According to vdW-DF-cx, a (010)-oriented Mo3TaW2 surface (space group Cmm2, #35) (4.5 Å thick) (remark: doubtful: it includes the strain energy of another functional's geometry) has a surface formation energy of 3.42 J/m2.
According to PBE, MnP-type NiSi (space group Pnma) has an average DOS within approximately ±0.2 eV of the Fermi level of 0.257 states/eV per atom.
At the r²SCAN level, a neutral vacant tantalum site (Va_Ta) in STaTe (space group I-4m2, #119) (24 atoms per supercell) shows an average nearest-neighbor outward relaxation at the defect site of 0.013 Å and a largest displacement of a host atom of 0.546 Å.
At the r²SCAN level, Al substituting for Si (site 2 of 2) in LaSi2NbO8 (space group I-4m2) (1 in 8) shows a lattice parameter a of 6.858 Å, a lattice constant c of 6.076 Å, an average of the 4 shortest interatomic distances from the doping site of 1.793 Å and a per-atom volume change ΔV/V0 of 0.410 %.
According to PET-OMat-S (machine-learned potential), LuCoTeSe (space group P3m1) (remark: doubtful: it relaxed to a cell whose proportions differ from the given one's by over 8%) has a cell volume per atom of 23.1 Å³/atom.
At the LDA level, a neutral vacant oxygen site (Va_O) (site 4 of 6) in La3O6Y (space group P3m1, #156) (30 atoms per supercell) shows a calculated largest gap near EF of 2.908 eV and a calculated energy gap between occupied and unoccupied states of 0.714 eV.
At the PBE level, a (001)-oriented PdTe2 surface (space group Pa-3, #205) (6.7 Å thick) shows a surface formation energy of 0.18 J/m2.
At the rev-vdW-DF2 level, substitutional aluminum on the tin site (Al_Sn) in S2Se2SnTi (space group P2/m, #10) (1-in-4 replacement) shows a ΔE_sub of -1.45 eV.
According to PW91, a (001)-oriented rock-salt MgSe surface (10.9 Å thick) (remark: doubtful: it includes the strain energy of another functional's geometry) has a surface formation energy of 0.34 J/m2.
According to LDA, a neutral O vacancy (site 1 of 2) in Sr2TiMoO6 (space group I4/m) (30-atom cell) has an average DOS within approximately ±0.4 eV of the Fermi level of 0.390 states/eV per atom.
According to PBE+D3(BJ), a two-dimensional structure of Bi2Te3-type In2Te3 (3-layer slab) has a ⟨dNN⟩ of 2.941 Å, a height difference Δz between the highest and lowest atoms of 25.78 Å and an average layer-to-layer distance of 9.436 Å.
According to PBEsol, Li2TaNbO6 (space group R3) has a harmonic mean of the directional hole effective masses of 1.775 m_e, a max. Γ phonon freq. (computed cell) of 776.1 1/cm and a mixing energy relative to LiNbO3 and LiTaO3 in the R-3 structure of 0.969 meV per atom.
According to PBEsol, a (11-20)-oriented CoPd surface (space group P-6m2, #187) (7.9 Å thick) has a net magnetization of 1.13 Bohr magnetons per atom.
At the MACE-MPA-0 (machine-learned potential) level, Nb2S3Se4TeW2 (space group Cm, #8) (remark: doubtful: it includes the strain energy of another functional's geometry) shows a mixing energy relative to W4S3Se4Te and Nb4S3Se4Te in the Cm structure of -11.20 meV per atom.
According to PBEsol, CoNbO4 (space group C2/m, #12) has a lattice parameter a of 12.09 Å, a unit cell dimension b of 3.779 Å, a lattice constant c of 6.415 Å, a mass density of 5.139 g/cc, a ⟨dNN⟩ of 1.844 Å and a lattice parameter β (conventional cell) of 107.8 degrees. As measured, it has a = 12.129, b = 3.749, c = 6.512 Å (on the paper's own axes).
At the PBEsol level, a (110)-oriented InN2Sc surface (space group P4/mmm, #123) (9.1 Å thick) shows a surface formation energy of 1.05 J/m2.